DFT results

Task: estimate the r2SCAN+rVV10 result for W4SSe7 [Cm] (+1.5% uniaxial strain along [100]).
Answer: calculated E_g 1.15 eV

Task: estimate the PBE result for GeSn3O8 [Pmmm] (remark: doubtful).
Answer: calculated E_g 0.57 eV

Task: estimate the vdW-DF result for CoNiSn [P3m1].
Answer: calculated E_g 0.00 eV

Task: estimate the SCAN result for MgSn3O4 [P4mm].
Answer: calculated E_g 1.33 eV

Q: What does HSEsol give for CaMgFeH6 [F-43m]?
A: The calculated E_g is 3.92 eV.

Q: What does r²SCAN give for NaLuS2 [R-3m] (+4.5% uniaxial deformation along [1-100])?
A: The calculated E_g is 2.70 eV.

Task: estimate the WC result for a two-dimensional crystal of WMoSeTe3.
Answer: calculated E_g 1.17 eV

Q: What does r²SCAN give for monoclinic BaBiO3 [C2/m] (remark: doubtful: the gap is so narrow that the bands may be crossed or inverted)?
A: The calculated E_g is 0.13 eV.

Q: What does PBEsol give for Ta4CN [P312] ((11-20) plane strained biaxially by +1.6%, remaining dimensions unchanged)?
A: The calculated E_g is 0.00 eV.

Task: estimate the HSEsol result for a sheet of GeSb2Se4.
Answer: calculated E_g 0.36 eV

Task: estimate the HSE06@PBE result for SnSiO4 [Cmmm] ((001)-plane biaxial strain: -1%).
Answer: calculated E_g 4.22 eV

Task: estimate the GW (G0W0 from PBE) result for HfSnO4 [P4/mmm].
Answer: calculated E_g 1.94 eV

Q: What does PBE+D3(BJ) give for Sr2NCl [R-3m]?
A: The calculated E_g is 1.89 eV.

Q: What does GW (G0W0 from PBE) give for Ba2ZrTiO6 [P4mm]?
A: The calculated E_g is 3.91 eV.
When Ba2ZrTiO6 (alloy, Pm-3m) is measured, the band gap is 3.3 eV (diffuse reflectance).

Task: estimate the TPSS result for Ni3AlC [Pm-3m].
Answer: calculated E_g 0.00 eV

Q: What does PBE give for SiWO5 [I4mm] (at a pressure of 5 GPa)?
A: The calculated E_g is 1.71 eV.